PBEsol gives B1 VC ((001) biaxial strain, ε = +0.8%) a crystal density of 5.864 g/cm3, an average nearest-neighbor distance ⟨dNN⟩ of 2.058 Å, a minimum first-shell coordination distance d_min of C of 2.058 Å, a longest C–neighbour distance in the first coordination sphere of 2.081 Å and a strain along the (001) plane normal of -0.309 %. Experimentally, unstrained VC (NaCl type, Fm-3m) has a density of 5.65 g/cm³.

r2SCAN gives Hf₂SnTiO₈ (I-42m) a crystal density of 8.314 g/cm3, an average nearest-neighbor distance ⟨dNN⟩ of 1.971 Å, a lattice constant a of 4.999 Å, a cell length c of 10.41 Å and a mean distance d_avg of the 8 nearest atoms from the Sn site of 2.190 Å.

PBE+D3(BJ) gives PtSO (R3m) a crystal density of 8.002 g/cm3, an average nearest-neighbor distance ⟨dNN⟩ of 2.209 Å, a lattice constant a of 3.347 Å and a mean distance d_avg of the 6 nearest atoms from the Pt site of 2.227 Å.

LDA predicts that TiTaNbC₃ (I4mm) has a crystal density of 9.488 g/cm3, an average nearest-neighbor distance ⟨dNN⟩ of 2.148 Å, a lattice constant a of 3.093 Å, a cell length c of 13.09 Å and a mean distance d_avg of the 6 nearest atoms from the Ti site of 2.177 Å.

PBEsol predicts that wurtzite ZnTe has a crystal density of 5.761 g/cm3, an average nearest-neighbor distance ⟨dNN⟩ of 2.623 Å, a lattice constant a of 4.273 Å, a cell length c of 7.035 Å and a mean distance d_avg of the 4 nearest atoms from the Te site of 2.624 Å. Experimentally, it has a = 4.31, c = 7.09 Å (hexagonal high-temperature form, high-temperature form, above 430 C). Experimentally, ZnTe (F-43m) has a density of 5.65 g/cm³.

LDA gives Co₃Fe (Pm-3m) (remark: not the ground state) a crystal density of 9.947 g/cm3, an average nearest-neighbor distance ⟨dNN⟩ of 2.395 Å, a lattice constant a of 3.387 Å and a mean distance d_avg of the 12 nearest atoms from the Co site of 2.395 Å.

PBE gives AlH₃ (R-3c) a crystal density of 1.457 g/cm3, an average nearest-neighbor distance ⟨dNN⟩ of 1.723 Å, a lattice constant a of 4.475 Å, a cell length c of 11.83 Å and a mean distance d_avg of the 6 nearest atoms from the Al site of 1.723 Å. Experiment gives it a density of 1.48 g/cm³ and a = 4.449, c = 11.804 Å (powder).

PBE predicts that VTiC₂ (R-3m) has a crystal density of 5.348 g/cm3, an average nearest-neighbor distance ⟨dNN⟩ of 2.108 Å, a lattice constant a of 2.996 Å, a cell length c of 14.72 Å and a mean distance d_avg of the 6 nearest atoms from the V site of 2.095 Å.